Computed values

| formula | space group | case | functional | remark | result | measured |
|---|---|---|---|---|---|---|
| orthorhombic ordered In0.75Ga0.25As | #25 | - | GGA-PBEsol | - | longest distance from Ga to its first shell of neighbours 2.509 Å | - |
| trigonal indium yttrium aluminum nitride (InY3Al2N6) | #156 | - | SevenNet-0 (machine-learned potential) | - | bulk modulus 122 GPa | - |
| trigonal yttrium indium nitride (YInN2) | #156 | in the ScInN2 lattice | GGA-PBE | - | lowest optical phonon at the zone centre (negative if imaginary) 89.45 cm⁻¹ | - |
| GeSiN2O | Cm | -0.5% biaxial strain in the (001) plane | GGA-PBEsol | - | mean electron mass 0.45 electron masses | - |
| orthorhombic Nb-Mo compound NbMo3 | #65 | - | WC | - | computed band gap 0.0 eV | - |
| NdPd2Si2 | I4/mmm | +2.4% biaxial strain in the (001) plane | GGA-PBEsol | - | strain normal to the (001) plane -2.861 % | - |
| monoclinic cuprous chromite (CuCrO2) | #12 | (001) biaxial strain, ε = +1% | PBEsol+U | - | computed band gap 1.9 eV | unstrained CuCrO2 (R-3m): band gap 3.2 eV |
| ordered W0.5Mo0.5S2 | - | nanosheet, ε_biax = +0.75% in plane | Stillinger-Weber (force field) | - | energy relative to the unstrained cell 1.410 meV/atom; mean in-plane stress, positive in tension 1.049 N/m | - |
| monoclinic gallium aluminum arsenide (Ga2AlAs3) | #9 | - | PET-OMat-S (machine-learned potential) | - | shear modulus (Hill average) 39.38 GPa; Young's modulus (Hill average) 97.45 GPa; highest zone-centre vibration of the computed cell 340.7 cm⁻¹; energy relative to the Imm2 order 0.047 meV/atom | - |
| hexagonal tantalum molybdenum sulfide (TaMoS4) | #187 | external pressure of 6 GPa | PBE+D3(BJ) | - | volume 17 Å³ per atom | - |
| hexagonal GaBNP | #187 | - | LDA | - | computed smallest direct gap 0.373 eV | - |
| orthorhombic Hf-Fe-Sn compound HfFeSn | #62 | - | GGA-PBE | - | energy of formation -0.2 eV per atom | - |
| cubic ordered Mg0.25Zn0.75O | #221 | - | HSE03 | - | computed band gap 2.5 eV | Mg0.25Zn0.75O (alloy, P63mc): band gap 3.83 eV (film, optical absorption) |
| hexagonal lead antimonide (PbSb) | #187 | - | GGA-PBE | - | volume 30 Å³ per atom | - |
| trigonal lutetium fluoride (LuF3) | #165 | - | GGA-PBEsol | doubtful | mean electron mass 0.90 electron masses | - |
| cubic Fe2Hg2OF6 | #227 | - | r²SCAN | - | net moment 0.0 μB per atom | - |
| HfSiC2 | P3m1 | - | r²SCAN | - | volume 13 Å³ per atom | - |
| ordered WS1.5Se0.5 | - | nanosheet | LDA | doubtful | ionization potential 5.6 eV | - |
| rock-salt lead telluride | #225 | - | r²SCAN | - | shear modulus (Hill average) 25.50 GPa; Young's modulus (Hill average) 63.80 GPa; elastic constant C11 114.8 GPa; elastic constant C12 6.70 GPa; elastic constant C44 14.59 GPa | shear modulus 21.1 GPa (300 K, from measured sound speeds, ultrasonic pulse-echo), Young's modulus 56.9 GPa, C11 107.95 GPa (altaite, 298 K), C12 7.7 GPa (300 K), C44 13.22 GPa (rock salt, 300 K) |
| cubic In4AsN3 | #215 | uniaxial strain ε = +1.5% along [111] | GFN1-xTB (tight binding) | - | volume 19 Å³ per atom | - |
| tetragonal InB2AlN4 | #115 | - | PET-OMat-S (machine-learned potential) | - | lowest optical phonon at the zone centre (negative if imaginary) 132.0 cm⁻¹ | - |
| orthorhombic bismuth oxide bromide (BiOBr) | #62 | - | GGA-PBEsol | - | static permittivity 25 | - |
| pyrochlore lutetium hafnate | #227 | - | GGA-PBEsol | - | lowest optical phonon at the zone centre (negative if imaginary) 17.64 cm⁻¹ | - |
| CaHBr | - | sheet | GGA-PBE | - | hole mass (harmonic mean over directions) 2.608 m_e | - |